Computed values

- ordered Mg0.2Cd0.8Se0.4Te0.6 (I-4m2): LDA calculated bandgap 0.53 eV
- Cu3AsS4 (P-43m): SOGGA formation energy per atom -0.21 eV per atom [experiment: Cu3AsS4 (enargite, Pmn21): formation enthalpy = -179 kJ/mol, or -0.2319 eV/atom (298.15 K)]
- CaMg3As2N6 (P1): r²SCAN mean interatomic distance between calcium and its 4 nearest neighbouring atoms 2.371 Å
- wurtzite CdSe, uniaxial strain ∥ [1-100]: +2%: MACE-MPA-0+D3(BJ) (machine-learned potential) volume 29.1 Å³ per atom [experiment: unstrained CdSe (P63mc): volume = 28.05 Å³/atom (diffraction)]
- Ta4WRu (P4/mmm): TPSS formation energy per atom -0.22 eV per atom
- Cs2NiF5 (P4/mmm), -3.6% uniaxial strain along [001]: HSE06 net magnetization 0.00 μB per atom
- Mn-Fe-Zn-Al compound MnFeZnAl3 (I4/mmm): HSE06 (remark: doubtful: it relaxed to a cell whose proportions differ from the given one's by over 8%) electronic DOS in a window of about ±0.4 eV centered on the Fermi energy 0.249 states/eV per atom, near-EF spin polarization -19.43 %, highest spin moment of any atom 3.838 Bohr magnetons
- CsRbZnTe (cesium rubidium zinc telluride) (F-43m): PBEsol harmonic mean of the directional hole effective masses 0.791 m_0, Voigt–Reuss–Hill shear modulus 6.95 GPa, Hill Young's modulus EH 17.87 GPa, elastic constant C11 18.75 GPa, elastic constant C12 11.52 GPa
- Mn2AlPb (I4mm): PET-OMat-S (machine-learned potential) volume 17.3 Å³ per atom
- Ba-Sr-Zn compound BaSr2Zn (I4/mmm): PET-MAD-S 1.6 (machine-learned potential) polycrystalline shear wave velocity 1.636 km s⁻¹, Debye temperature from elastic constants 152.8 K
- PbSe2 (I4/mcm), +1.5% uniaxial strain along [100]: optB88-vdW strain energy 0.426 meV/atom, axial stress under uniaxial loading (tensile positive) 0.297 GPa
- IrWO5 (I4mm): r²SCAN (remark: without LO-TO splitting) ω_max(Γ) 1004 1/cm
- WSe3 (tungsten selenide) (Im-3), -2% equibiaxial strain in (001): MACE-MPA-0 (machine-learned potential) volume 22.5 Å³ per atom
- Cu2CaSnSe3S (Cm): PBEsol (remark: without LO-TO splitting) ω_max(Γ) 324 1/cm
- Ag-In-Sn compound Ag6InSn (Fm-3m): HSE06 (remark: doubtful: it includes the strain energy of another functional's geometry) formation energy per atom -0.03 eV per atom
- Ti2MoRu (Fm-3m): vdW-DF-C09 electronic DOS in a window of about ±0.2 eV centered on the Fermi energy 0.953 states/eV per atom, ⟨vF⟩ 4.819 10⁵ m/s, Voigt–Reuss–Hill shear modulus 74.84 GPa, Hill Young's modulus EH 201.5 GPa, elastic constant C11 358.0 GPa, elastic constant C12 149.2 GPa
- Cu3PO4 (P-3m1): HISS+SOC calculated direct band gap 3.095 eV
- Nb-W-Pd compound NbW2Pd3 (P4/mmm): PBEsol+SOC electronic DOS in a window of about ±0.2 eV centered on the Fermi energy 0.686 states/eV per atom
- Au2AlBSe4 (I-4): B3LYP calculated bandgap 1.59 eV
- KH4WNS4 (I-4): rev-vdW-DF2 (remark: without LO-TO splitting) ω_max(Γ) 3083 1/cm
- VS2 (vanadium sulfide) (R-3m): r2SCAN+D3(BJ) (remark: without LO-TO splitting) ω_max(Γ) 403 1/cm [experiment: VS2 (P-3m1): highest zone-centre phonon = 390 cm⁻¹ (powder, 5 K, far-infrared absorption in a CsI pellet)]
- wurtzite GaP: PET-OMAD-S (machine-learned potential) formation energy per atom -0.40 eV per atom [experiment: GaP (zincblende, F-43m): formation enthalpy = -100.2 kJ/mol (298 K)]
- ordered Hf0.75Zr0.25O2 (P2/m): PBEsol polycrystalline shear wave velocity 3.479 km s⁻¹, Debye temperature from elastic constants 498.0 K
- CrSnO2 (P63/mmc), +0.75% biaxial strain in the (11-20) plane: r2SCAN+rVV10 net magnetization 0.74 μB per atom
- Rh-Ni-Ag compound RhNiAg4 (Pmmm), at the lattice parameters of RhPdAg4: SevenNet-0 (machine-learned potential) lowest zone-center optical phonon frequency (negative if imaginary) 25.08 1/cm
- NaTlCdTe2 (C2/m): optB88-vdW CBM effective mass 0.26 m_0
- LaAgTe (P4/nmm): PET-OMat-S (machine-learned potential) lowest zone-center optical phonon frequency (negative if imaginary) 36.15 1/cm
- CdHgZn2S4 (R3m): PBEsol harmonic mean of the directional hole effective masses 0.291 m_0, Voigt–Reuss–Hill shear modulus 22.65 GPa, Hill Young's modulus EH 61.09 GPa, elastic constant C11 98.83 GPa, elastic constant C12 48.57 GPa
- Sr2PtO4 (strontium platinum oxide) (Cmmm): rMS-RPBEl calculated bandgap 1.13 eV
- Zr-Ta-Al compound Zr3Ta2Al (Cmmm): PBEsol volume 19.6 Å³ per atom
- AgCuZnPbSe4 (I-4): LDA elastic constant C33 78.66 GPa, elastic constant C44 27.33 GPa, Hill-averaged Poisson ratio 0.364, polycrystalline longitudinal sound velocity 3.701 km s⁻¹, polycrystalline shear wave velocity 1.713 km s⁻¹, Debye temperature from elastic constants 199.0 K
- KScTe2 (potassium scandium telluride) (R-3m): WC volume 31.6 Å³ per atom